Simulation summary

Pt7Cu [Fm-3m] by DFT-PBE → near-Fermi-level density of states (DOS, window half-width ≈ 0.2 eV) 1.278 states/eV per atom
CdBeZn2Se2Te2 [Cmm2] by DFT (r2SCAN) → calculated minimum direct energy gap 1.667 eV
vacancy-ordered double perovskite cesium platinum iodide by DFT (LDA) → calculated minimum direct energy gap 0.535 eV [expt.: optical gap 1.3 eV (powder, UV-vis-NIR with integrating sphere)]
Cs2CuBiF6 [Fm-3m] by WC → calculated minimum direct energy gap 1.558 eV
Hg5ZnSSe5 [Pm] by Stillinger-Weber (force field) (remark: without LO-TO splitting) → highest Γ-point phonon frequency 400 cm^-1
cobalt disilicide (CoSi2) [P6/mmm] by DFT (r2SCAN) → near-Fermi-level density of states (DOS, window half-width ≈ 0.2 eV) 0.895 states/eV per atom, spin polarisation in the vicinity of the Fermi level -61.92 %
TaNb7C8 [P2/m] by DFT-PBEsol → cell length a 5.450 Å, lattice parameter b 3.142 Å, cell parameter along the c axis 10.43 Å, calculated density 8.752 g/cc, ⟨dNN⟩ 2.220 Å, conventional-cell β 99.97 deg
water (H2O) [I41/amd] by DFT (LDA) → calculated energy band gap 5.38 eV [expt.: H2O (ice, P63/mmc): optical gap 7.4 eV (ultraviolet absorption edge)]
CsCl-type NiMn by WC → near-Fermi-level density of states (DOS, window half-width ≈ 0.2 eV) 0.783 states/eV per atom, mean Fermi speed 3.346 10⁵ m/s, spin polarisation in the vicinity of the Fermi level -64.17 %, maximum local spin moment 3.377 μ_B
nickel tungstate (NiWO4) [P2/c], +0.75% uniaxial strain along [001] by DFT-PBEsol → total magnetic moment per atom 0.33 μB/atom
Ge9Si [R3m], -0.5% biaxial strain in the (0001) plane by DFT-PBEsol → relative change in the (0001) interplanar spacing 0.188 %
PbSi4C5 [P3m1] by GFN1-xTB (tight binding) → electron effective mass m* 0.85 m₀
W2MoN3 [P-6m2], -1% uniaxial strain along [1-100] by LAK → near-Fermi-level density of states (DOS, window half-width ≈ 0.2 eV) 0.531 states/eV per atom
GeSi7 [P-43m], -3.6% biaxial strain in the (001) plane by Tersoff (force field) → V/N 19.6 A^3/atom
Ga12P6As3BiSb2 [P1] by PET-OMat-S+D3(BJ) (machine-learned potential) → V/N 23.1 A^3/atom
InGa4AlAs6 [P3m1] by PET-MAD-S 1.6 (machine-learned potential) → V/N 23.8 A^3/atom